r2SCAN run on SnCd4Se2Te3 (space group R3m) finished: atomic volume = 26.7 Å3/atom
PBEsol run on Al3BNP3 (space group Cm) finished: atomic volume = 15.5 Å3/atom
r2SCAN+D3(BJ) run on GaBr2I (space group P-1, #2), 4 GPa finished: atomic volume = 28.7 Å3/atom
PBEsol run on Cs2NaLi3F6 (space group C2, #5) finished: atomic volume = 14.4 Å3/atom
AM05 run on Sr6Pb2SO (space group Fm-3m) finished: atomic volume = 31.1 Å3/atom
PET-MAD-S 1.6 (machine-learned potential) run on Ca3S2Se (space group P-3m1, #164), biaxial ε∥ = -3.6%, (10-10) plane finished: atomic volume = 23.0 Å3/atom
PBEsol run on VTiSi (space group P4/nmm, #129) finished: atomic volume = 14.0 Å3/atom
PET-OMAD-S (machine-learned potential) run on wulfenite (PbMoO4) (space group I41/a, #88) finished: atomic volume = 14.7 Å3/atom [measured: volume = 14.88 Å³/atom (diffraction)]
SCAN+rVV10 run on Si7C (space group Amm2, #38) finished: atomic volume = 17.3 Å3/atom
PET-OMAD-S (machine-learned potential) run on Ag2HgSbTe4 (space group I-42m, #121) finished: atomic volume = 33.7 Å3/atom
rMS-RPBEl run on InAlSe3 (space group Cc, #9) finished: atomic volume = 29.4 Å3/atom
r2SCAN+rVV10 run on Cu2ZnGeTe3S (space group Cm, #8) finished: atomic volume = 24.4 Å3/atom
HSE06 run on Rh2CdHg3 (space group Cmmm, #65), uniaxial strain ε = -1.5% along [010] finished: atomic volume = 17.8 Å3/atom
PBEsol run on Fe8Co2SnGe (space group I4/mmm, #139) finished: atomic volume = 11.7 Å3/atom
PET-OMat-S (machine-learned potential) run on NbWNiAl3 (space group R3m) finished: atomic volume = 14.4 Å3/atom
PET-OMat-S (machine-learned potential) run on NbPt4 (space group I4/m, #87) finished: atomic volume = 15.9 Å3/atom